Simulation summary

crystal, symmetry, lab value, theory, calculated energy gap [eV]
NaTl2YCl6, Fm-3m, -, r2SCAN+rVV10, 4.50
trigonal Bi₂Te₃, "P3̄m1, No. 164", "Bi2Te3 (rhombohedral tetradymite, R-3m): band gap = 0.17 eV", HSE06, 1.06
orthorhombic CoTa, "Pmma, No. 51", -, PBE, 0.00
K2PdI4, P4/mmm, -, HSE06, 1.67
orthorhombic AuY₂RbTe₄, "Cmcm, No. 63", -, r2SCAN, 1.01
orthorhombic BiLaSe₃, "Pnma, No. 62", -, HSE06, 1.78
monoclinic In₆Te₂Se₇, "Cm, No. 8", -, HSE06, 1.64
HgAlS2, C2/m, -, DD-RSH-CAM with spin-orbit coupling, 3.45
tetragonal ordered ZnTe₀.₅Se₀.₅, "I4̄2d, No. 122", "ZnTe0.5Se0.5 (alloy, F-43m): band gap = 2.3 eV", HSE06, 2.29
orthorhombic Cu₂LaNaAs₂, "Pnnm, No. 58", -, r2SCAN, 0.00
orthorhombic La₂NICl₂, "Ima2, No. 46", -, HSE06, 4.18
orthorhombic CdCa₂P₂, "Cmc2₁, No. 36", "optical gap = 1.98 eV (at an unstated temperature, by optical measurements)", GW (G0W0@r2SCAN), 2.31